First-principles data

Experimentally, unstrained MnGa2Se4 (I-4) has a highest zone-centre phonon of 255.3 cm⁻¹ (single crystal, 295 K, polarised Raman).
Q: What does B3LYP give for defect chalcopyrite manganese selenogallate (-3.6% (001) biaxial strain, out-of-plane dimension fixed) (remark: without LO-TO splitting)?
A: The highest zone-center phonon frequency is 253 cm⁻¹.

Q: What does vdW-DF-cx give for C₄Nb₇Mo (P3m1, No. 156) (remark: doubtful: it includes the strain energy of another functional's geometry)?
A: The formation energy is -0.52 eV per atom.

Q: What does DFT-HSE06 give for W5RuN6 (P-6m2)?
A: The volume is 10.1 Å³ per atom.

Task: estimate the PET-OMat-S (machine-learned potential) result for Ti₄TaCo₃ (P4/mmm, No. 123) (uniaxially strained by -0.8% along [110]).
Answer: lowest optical phonon at the zone centre (negative if imaginary) 64.78 cm⁻¹

Q: What does BLYP give for scandium dioxide (ScO₂) (C2/m, No. 12)?
A: The volume is 11.2 Å³ per atom.

Q: What does DFT-PBEsol give for Hf₃Ge₃N₈ (R3̄m, No. 166)?
A: The formation energy is -0.76 eV per atom.

Q: What does SCAN+rVV10 give for SnGeSi (P3̄m1, No. 164)?
A: The volume is 25.2 Å³ per atom.

Q: What does DFT-HSE06 give for Mg3Ta2NbPt6 (Cmmm)?
A: The formation energy is -0.88 eV per atom.

Experiment gives GeO2 (amorphous) an optical gap of 5.63 eV.
Task: estimate the MN15-L result for germanium(IV) oxide (GeO₂) (Ama2, No. 40).
Answer: computed band gap 4.16 eV

Task: estimate the MACE-MPA-0 (machine-learned potential) result for Ti₂TaC₂ (C2/c, No. 15).
Answer: volume 12.3 Å³ per atom

Task: estimate the DFT-PBEsol result for Rb₂ZnGeSe₄ (I4̄2m, No. 121) (-3% (100) biaxial strain, out-of-plane dimension fixed) (remark: without LO-TO splitting).
Answer: highest zone-center phonon frequency 285 cm⁻¹

Q: What does HSE06+D3 give for BaSeSO6 (R3)?
A: The computed smallest direct gap is 5.495 eV.